Task: estimate the DFT (r2SCAN) result for TiSrO<sub>3</sub> [R-3].
Answer: volume per atom 13.2 Å³/atom
Experiment gives TiSrO3 (Pm-3m) a volume of 11.91 Å³/atom (diffraction).

Task: estimate the r2SCAN-L result for Cu<sub>4</sub>PdY [R3m].
Answer: volume per atom 15.2 Å³/atom

Q: What does PET-OMat-S (machine-learned potential) give for AlGa<sub>3</sub>N<sub>3</sub>P [P3m1]?
A: The volume per atom is 13.6 Å³/atom.

Task: estimate the r2SCAN+SOC result for PbSn<sub>2</sub>Si [P3m1] (3 GPa).
Answer: volume per atom 30.6 Å³/atom

Task: estimate the DFT (r2SCAN) result for AuLaSe<sub>2</sub> [C2/m].
Answer: volume per atom 30.6 Å³/atom

Q: What does DFT (r2SCAN) give for AuPdAgIn [Pmmm]?
A: The volume per atom is 17.4 Å³/atom.

Task: estimate the DFT-PBEsol result for Sr<sub>3</sub>OSe<sub>2</sub> [P-3m1].
Answer: volume per atom 25.0 Å³/atom

Q: What does DFT (r2SCAN) give for AgLi<sub>3</sub> [Cmmm]?
A: The volume per atom is 16.9 Å³/atom.